Calculated properties

r²SCAN predicts that PaY3Li3S8 [#166] has an absolute local spin moment on Pa including SOC of 0.79 Bohr magnetons and a net spin magnetic moment including spin–orbit interaction of 0.93 μB per formula unit.
r²SCAN gives Ca4SrBa [#10] a net magnetic moment μ of 0.00 μB/atom.
r²SCAN+rVV10 gives C10H6N2S3 [#4] a ΔE(VB1–VB2) of 0.00 eV.
HSE06 predicts that LaSeF [#194] has a calculated Eg of 3.10 eV. In experiments on LaSeF (P4/nmm), the band gap is 2.2 eV.
r²SCAN+rVV10 predicts that VHSeS [#160] has a ⟨q_Bader⟩(V) of 1.49 e, a ⟨q_Bader⟩(H) of -0.36 e, a ⟨q_Bader⟩(Se) of -0.46 e and a ⟨q_Bader⟩(S) of -0.67 e.
r²SCAN+rVV10 predicts that Sr7Sb3O2 [#139] has a ρλ figure of merit along the worst transport axis of 164 ×10⁻¹⁶ Ω m².
r²SCAN predicts that Ir5Ru [#123] has a Re(ε) at 633 nm of -23 and an absorptive part ε2 of the complex permittivity for 633 nm light of 39.
r²SCAN+U shifted to the HSE06 gap predicts that V2(PO4)3 [P21/c] has a n(0) of 2.14, an ion-clamped dielectric constant of 4.56, a refractive index at 589 nm of 2.54, a long-wavelength Δn of 0.042, a double refraction for 589 nm light of 0.200 and a direct absorption onset at α = 1 μm⁻¹ of 2.04 eV.